Simulation summary

F6 Rb3 Y1 [R-3, rhombohedral] by DFT-r2SCAN => cell volume per atom 21.2 A^3/atom [observed: F6 Rb3 Y1 (I4/mmm): volume 20.16 Å³/atom (diffraction)]
S4 Sn1 Sr3 [R3m, rhombohedral] by r²SCAN+rVV10 => cell volume per atom 27.0 A^3/atom
La7 Sb5 Sn2 [I4/mmm, tetragonal] by r²SCAN+rVV10 => cell volume per atom 34.9 A^3/atom
Nb2 Re1 Rh1 [Fm-3m, cubic] by DFT-r2SCAN => cell volume per atom 16.2 A^3/atom
Be1 Li1 Sb1 [P6_3mc, hexagonal] by r²SCAN+rVV10 => cell volume per atom 16.8 A^3/atom [observed: volume 16.78 Å³/atom (diffraction)]
Li1 Pt1 Rh1 Zr1 [F-43m, cubic] by DFT-r2SCAN => cell volume per atom 15.6 A^3/atom
C3 Na2 O4 Ti5 [R-3m, rhombohedral] by DFT-r2SCAN => cell volume per atom 10.3 A^3/atom
AlSbO4 [P-421m] by r²SCAN+D4 => cell volume per atom 10.2 A^3/atom
K2PdCl4 [P4/mmm] by DFT-PBE => cell volume per atom 31.0 A^3/atom [observed: volume 28.77 Å³/atom (diffraction)]
H1 Pd3 Sr1 [Pm-3m, cubic] by DFT-r2SCAN => cell volume per atom 15.1 A^3/atom
TlPSe2S [Cmmm] by r²SCAN+rVV10 => cell volume per atom 28.1 A^3/atom
C1 Sb1 Sc3 [Pm-3m, cubic] by DFT-r2SCAN => cell volume per atom 18.4 A^3/atom